Calculated properties

With HSE06 hybrid DFT, we obtain for ordered In₀.₂₅Ga₀.₇₅As [Pmm2] ((010) biaxial strain, ε = -0.5%) a volume per atom of 24 Å³/atom.

With PBEsol+U, we obtain for Gd₂B [R-3m] a volume per atom of 25 Å³/atom.

Calculations on Ti₄AuAsC₂ [P-6m2] with MACE-MPA-0 (machine-learned potential) yield a volume per atom of 14 Å³/atom.

With rigid-ion Morse (force field), we obtain for K2NiF4-type C2S (uniaxially strained by +1.6% along [110]) a volume per atom of 11 Å³/atom. When unstrained Ca2SiO4 (P21/c) is measured, the volume is 12.36 Å³/atom (diffraction).

With optB88-vdW, we obtain for Al₄Pb [I4/m] a volume per atom of 21 Å³/atom.

Calculations on LaRu₂GeAs [I4mm] with r2SCAN+SOC yield a volume per atom of 19 Å³/atom.

Calculations on Ti₆InGe [P-6m2] with HISS yield a volume per atom of 17 Å³/atom.

Calculations on Sc₂InAlN₄ [P4mm] with MACE-MPA-0 (machine-learned potential) yield a volume per atom of 11 Å³/atom.